DFT results

[AM05] MoTiSe₄, two-dimensional crystal, using the HfTiSe₄ cell parameters: computed electronic band gap = 0.00 eV
[SevenNet-0+D3(BJ) (machine-learned potential)] monoclinic TiSiCO₆ (P2, no. 3): V/N = 13.5 A^3/atom
[GGA-PBEsol] rhombohedral MgCr₄O₈ (R3̄m, no. 166): formation energy from the elements = -2.04 eV atom⁻¹
[r2SCAN+rVV10] PbTiO₃, two-dimensional crystal (remark: doubtful): computed electronic band gap = 3.24 eV
[GGA-PBEsol] monoclinic Co₃Pd (C2/m, no. 12), non-spin-polarized: lattice parameter a = 8.238 Å, b lattice parameter = 2.526 Å, lattice parameter c = 4.352 Å, mass per unit volume = 10.56 g/cm³, ⟨d_NN⟩ = 2.424 Å
[GGA-PBEsol] Au2CuAl (I-4m2) (remark: without LO-TO splitting): highest optical phonon frequency at Γ = 228 cm^-1
[vdW-DF-C09] tetradymite-type Sb2SeTe2 (R-3m), -0.8% biaxial strain in the (0001) plane: lowest optical phonon frequency at Γ (imaginary shown as negative) = 52.33 cm^-1
[r²SCAN] hexagonal CaHgGeSe₃ (P6̄, no. 174) (remark: without LO-TO splitting): highest optical phonon frequency at Γ = 322 cm^-1
[GFN1-xTB (tight binding)] RuCo2NiSi8 (R3m), -3% uniaxial strain along [0001]: V/N = 14.5 A^3/atom
[PET-MAD-S 1.6 (machine-learned potential)] monoclinic ordered GeSe₀.₂₅Te₀.₇₅ (C2/m, no. 12): lowest optical phonon frequency at Γ (imaginary shown as negative) = -111.1 cm^-1
[SCAN] hexagonal HfN (P6₃/mmc, no. 194) (remark: doubtful: it includes the strain energy of another functional's geometry): formation energy from the elements = -1.93 eV atom⁻¹ [observed: HfN (B1, Fm-3m): formation enthalpy = -88.2 kcal/mol (298 K)]
[PW91] hexagonal RhCu (P6̄m2, no. 187): formation energy from the elements = 0.09 eV atom⁻¹
[WC] monoclinic Pt₄HfSi₃ (Pm, no. 6): formation energy from the elements = -0.73 eV atom⁻¹
[PW91] fcc Pd: D(E) averaged from about 0.2 eV below to about 0.2 eV above E_F = 2.099 states/eV per atom, Fermi-surface average of v_F = 2.938 10⁵ m/s
[r2SCAN+D3(BJ)] hexagonal ordered InTe₀.₅Se₀.₅ (P6̄m2, no. 187): lattice parameter a = 4.172 Å, lattice parameter c = 34.83 Å, mass per unit volume = 5.519 g/cm³, ⟨d_NN⟩ = 2.739 Å, min. Te–1NN distance = 2.813 Å, largest Te–ligand distance in the first coordination shell = 2.814 Å
[vdW-DF-cx] monoclinic CrTaTe₄ (P2/m, no. 10), ferromagnetic: D(E) averaged from about 0.4 eV below to about 0.4 eV above E_F = 0.453 states/eV per atom, spin polarization near the Fermi level = 6.70 %, largest local magnetic moment (spin contribution) = 2.741 μ_B
[rev-vdW-DF2] WCl6 (Im-3m), -0.5% biaxial strain in the (001) plane: V/N = 34.2 A^3/atom [observed: unstrained WCl6 (R-3): volume = 25.50 Å³/atom (diffraction)]
[GGA-PBE] monoclinic NiFe (C2/m, no. 12), uniaxial strain ε = +0.8% along [001]: total magnetic moment per atom = 1.63 Bohr magnetons per atom [observed: unstrained Fe0.5Ni0.5 (alloy, Fm-3m): saturation moment per atom = 1.69 μB (experimental value quoted from Swartzendruber et al.)]
[GGA-PBE] tetragonal ordered Sn₀.₅Si₀.₅O₂ (I4₁md, no. 109), uniaxial strain ε = +0.5% along [001]: lattice parameter a = 6.453 Å, lattice parameter c = 5.974 Å, mass per unit volume = 5.629 g/cm³, ⟨d_NN⟩ = 1.826 Å, min. Sn–1NN distance = 2.035 Å, largest Sn–ligand distance in the first coordination shell = 2.073 Å
[DFT-LDA] rhombohedral NdOF (R3̄m, no. 166), using the GdOF cell parameters: largest local magnetic moment (spin contribution) = 2.972 μ_B
[r2SCAN+rVV10] rhombohedral CdHfP₂ (R3m, no. 160), 1 GPa: computed electronic band gap = 0.72 eV
[r²SCAN] orthorhombic ordered Sn₀.₅Ge₀.₂₅Si₀.₂₅O₂ (Pmmm, no. 47), +1% (100) biaxial strain: V/N = 10.6 A^3/atom
[PET-MAD-S 1.6+D3(BJ) (machine-learned potential)] trigonal ordered GaTe₀.₂₅Se₀.₅S₀.₂₅ (P3m1, no. 156): lowest optical phonon frequency at Γ (imaginary shown as negative) = 19.86 cm^-1
[GGA-PBEsol] cubic NiPd₂In (F4̄3m, no. 216), 4 GPa: D(E) averaged from about 0.2 eV below to about 0.2 eV above E_F = 0.511 states/eV per atom, Fermi-surface average of v_F = 5.216 10⁵ m/s